Crystal & Space group & System & experiment & Theory & Remark & Result \\
\hline
Na2BeSnP2 & P3m1 & on the lattice of Na2BeGeP2 & - & PBEsol & - & elastic constant C33 76.79 GPa; elastic constant C44 11.51 GPa; Poisson's ratio (Hill average) 0.294; longitudinal speed of sound in a polycrystal 5.318 km/s; transverse speed of sound in a polycrystal 2.871 km/s; elastic Debye temperature 355.4 K \\
monoclinic Mg$_2$CdAuZn$_4$ & Pm & - & - & rMS-RPBEl & - & density of states within about 0.2 eV of the Fermi level 0.374 states/eV per atom \\
Sc2Hf2CoIrCu2 & P-4m2, no. 115 & +1.5% (100) biaxial strain & - & PBEsol & - & calculated band gap 0.0 eV \\
tetragonal TiPt$_2$Al$_5$ & I4/mmm & - & - & HSE06 & - & volume 15 Å³ per atom \\
Si3GeC6 & Cm & -2.4% uniaxial strain along [100] & - & r2SCAN & - & volume 10 Å³ per atom \\
TlGaF6 & R-3 & -1.5% biaxial strain in the (0001) plane & - & TASK & - & calculated smallest direct gap 4.642 eV \\
hexagonal TiBi & P6$_3$/mmc & started as P63/mmc & - & LDA & - & density of states within about 0.2 eV of the Fermi level 0.954 states/eV per atom \\
VAu3 & P63/mmc & - & - & r2SCAN & not the ground state & density of states within about 0.2 eV of the Fermi level 0.808 states/eV per atom; spin polarisation near the Fermi level 43.39 %; shear modulus (Hill average) 28.13 GPa; Young's modulus (Hill average) 79.08 GPa; elastic constant C11 171.1 GPa; elastic constant C12 135.7 GPa \\
Fe2Co3Ga & P-3m1 & +3% biaxial strain in the (0001) plane, other dimensions held & - & PBEsol & - & mean distance to the nearest neighbour 2.417 Å; shortest distance from Co to its first shell of neighbours 2.395 Å; longest distance from Co to its first shell of neighbours 2.868 Å \\
orthorhombic MoPt$_2$ & Immm & - & - & PBEsol+DMFT & - & calculated band gap 0.0 eV \\
CrPt2In & P4/mmm & - & - & PBEsol & - & formation energy -0.3 eV per atom \\
cubic MnRuZnGa & F$\bar{4}$3m & spins parallel & - & PBEsol & - & density of states within about 0.4 eV of the Fermi level 0.485 states/eV per atom; spin polarisation near the Fermi level -29.84 %; largest spin moment on one atom 3.067 μB \\
rhombohedral TiNb$_2$Ru$_4$Al & R3m & R3m order with 25% unlike pairs & - & SG4 & - & density of states within about 0.4 eV of the Fermi level 0.596 states/eV per atom \\
MnGe2F6 & P-1 & - & - & HSE06 & - & largest spin moment on one atom 4.656 μB \\
orthorhombic Fe$_2$B$_3$ & Cmcm & - & - & r2SCAN & - & longitudinal speed of sound in a polycrystal 7.389 km/s; transverse speed of sound in a polycrystal 4.361 km/s; elastic Debye temperature 725.6 K \\
rhombohedral KLiTlAs & R3m & - & - & PBEsol & - & hole mass (harmonic mean over directions) 0.471 m_e; shear modulus (Hill average) 11.64 GPa; Young's modulus (Hill average) 29.47 GPa; elastic constant C11 46.33 GPa; elastic constant C12 16.18 GPa \\
C6F2N4S2 & P21/c & at 6 GPa & - & r2SCAN+D3(BJ) & - & hole mass (harmonic mean over directions) 2.194 m_e \\
MgSnBi2 & I-42d & - & - & PET-OMAD-S (machine-learned potential) & - & lowest optical phonon at the zone centre (negative if imaginary) 24.05 cm⁻¹ \\
orthorhombic Hf$_3$Pb & Cmcm & - & - & BEEF-vdW & doubtful & density of states within about 0.2 eV of the Fermi level 0.855 states/eV per atom \\
TiFePb2O6 & Fm-3m & - & - & PBEsol & - & density of states within about 0.2 eV of the Fermi level 0.330 states/eV per atom; spin polarisation near the Fermi level -98.53 %; largest spin moment on one atom 1.557 μB \\
ThSi2-type YSi2 & I41/amd & +2.4% biaxial strain in the (001) plane & unstrained YSi2 (P6/mmm): volume 17.53 Å³/atom (diffraction) & HSE06 & - & volume 19 Å³ per atom \\
tetragonal TiNb$_2$Si$_2$ & P4/mbm & - & - & PET-OMat-S (machine-learned potential) & - & bulk modulus 174 GPa \\
tetragonal PuPd$_2$Si$_2$ & I4/mmm & +2.4% biaxial strain in the (110) plane & - & PBEsol & - & net magnetic moment 0.0 μB per atom \\
ScSi & Pnma & - & - & LDA (VWN) & - & density of states within about 0.2 eV of the Fermi level 0.521 states/eV per atom \\
RbCrSnSe4 & P1 & - & - & MGGAC & - & largest spin moment on one atom 3.117 μB \\
tetragonal CdMnSi & P4/nmm & - & - & PBEsol & - & density of states within about 0.4 eV of the Fermi level 0.486 states/eV per atom; largest spin moment on one atom 1.847 μB \\
ZnI$_2$ (zinc diiodide) & - & two-dimensional (2D) nanosheet & - & r2SCAN & - & ionization potential 6.4 eV \\
triclinic W$_3$RuS$_4$ & P$\bar{1}$ & - & - & PBEsol & without LO-TO splitting & highest zone-center phonon frequency 478 cm⁻¹ \\
tetragonal Mg$_4$CuGa & I422 & - & - & N12-SX & - & density of states within about 0.2 eV of the Fermi level 0.324 states/eV per atom \\
tetragonal CoNi$_5$ & P4/mmm & +1% biaxial strain in the (001) plane & - & HSE06 & - & net magnetic moment 1.0 μB per atom \\
rhombohedral ordered Sr$_{0.5}$Ca$_{0.5}$S$_{0.5}$Se$_{0.5}$ & R3m & - & - & PBEsol & - & formation energy -2.1 eV per atom \\
trigonal SnPt$_2$S$_4$Se$_2$ & P3m1 & +1.5% biaxial strain in the (0001) plane & - & r2SCANh & - & calculated smallest direct gap 1.551 eV \\